1. monoclinic BeMg3SeTeS2 in Cm, +1.6% uniaxial strain along [010]: HSE calculated energy gap 3.50 eV
2. tetragonal TaCrN in P4/nmm, on the lattice of ZrCrN: HISS lowest q = 0 optical phonon frequency ν_opt (minus sign if imaginary) 98.36 1/cm
3. chalcopyrite MgSiP2 in I-42d, -1% uniaxial strain along [110]: r²SCAN+D3(BJ) ⟨ε_∞⟩ 7.708, static refractive index n(0) averaged over directions 2.776 [experiment: unstrained MgSiP2 (I-42d): electronic permittivity 7.423 (single crystal, in the basal plane, ellipsometry)]
4. Ti2VAl2 in Amm2: r²SCAN+rVV10 calculated energy gap 0.00 eV